Simulation summary

Calculations on AlMoTi2N2 [Imm2] (at 12 GPa) with DFT-LDA yield a volume of 11.0 Å³/atom. With vdW-DF3-opt2, we obtain for AgIrRu2 [Pmmm] a volume of 14.6 Å³/atom. With PET-OMat-S (machine-learned potential), we obtain for ordered Mg0.25Zn0.75Te [P3m1] a volume of 30.8 Å³/atom. With r2SCAN+SOC, we obtain for Zn2YGe [Amm2] a volume of 18.6 Å³/atom. Calculations on cobalt monoboride [Pnma] (-1.5% biaxial strain in the (010) plane) with BLYP yield a volume of 7.9 Å³/atom. Measurements on unstrained CoB (Pnma) find a volume of 7.86 Å³/atom (diffraction). With PET-MAD-S 1.6 (machine-learned potential), we obtain for Cs2ThBr2I4 [C2/m] a volume of 45.9 Å³/atom. Calculations on ScFr3F6 [I4/m] with DFT (PBEsol) yield a volume of 22.6 Å³/atom. Calculations on Mg2SeTe [P3m1] with DFT (r2SCAN) yield a volume of 29.8 Å³/atom. Calculations on ZnSiPSb [Cc] with MACE-MPA-0 (machine-learned potential) yield a volume of 23.4 Å³/atom. Calculations on HP3-silicon(IV) sulfide (+1.6% biaxial strain in the (001) plane) with DFT (PBEsol) yield a volume of 22.0 Å³/atom. In the lab, unstrained SiS2 (I-42d) shows a volume of 21.34 Å³/atom (diffraction). Calculations on AlIn2N3 [P-3m1] (-2.4% biaxial strain in the (0001) plane) with DFT (r2SCAN) yield a volume of 10.8 Å³/atom. Calculations on HgCaNaSb [F-43m] with DFT (PBEsol) yield a volume of 26.1 Å³/atom. With GFN1-xTB (tight binding), we obtain for wurtzite Si0.5Ge0.5 (at 6 GPa) a volume of 21.7 Å³/atom. Calculations on Al4LaY [F-43m] with hybrid DFT (HSE06) yield a volume of 21.5 Å³/atom. Calculations on YMgGa [P63mc] (at 4 GPa) with DFT (PBEsol) yield a volume of 20.7 Å³/atom. In experiments on YMgGa (P-62m) at ambient pressure, the volume is 22.47 Å³/atom (293 K, diffraction). Calculations on Ge4RuP4 [P1] (+1.5% biaxial strain in the (001) plane) with DFT (PBEsol) yield a volume of 18.2 Å³/atom. Calculations on GaAgFr2F6 [Fm-3m] (+1.5% biaxial strain in the (111) plane) with r2SCAN+D3(BJ)-ATM yield a volume of 17.7 Å³/atom. Calculations on AlBrI2 [P-1] with r2SCAN+D3(BJ) yield a volume of 39.4 Å³/atom. With DFT (r2SCAN), we obtain for Cu2MgSiS4 [I-42m] a volume of 18.6 Å³/atom. Experimentally, Cu2MgSiS4 (Pmn21) has a volume of 18.83 Å³/atom (293 K, diffraction). Calculations on Cd2Al2Ba [I4/mmm] with rev-vdW-DF2 yield a volume of 26.3 Å³/atom. Calculations on stannite CZGeS [I-42m] with DFT-LDA yield a volume of 17.7 Å³/atom. With DFT-LDA, we obtain for germanium monoarsenide [I4mm] a volume of 19.5 Å³/atom. Calculations on AlHfSc [P4/nmm] with HSEsol+SOC yield a volume of 21.6 Å³/atom. Calculations on MoW2TaP4 [C2] with SevenNet-0 (machine-learned potential) yield a volume of 14.9 Å³/atom.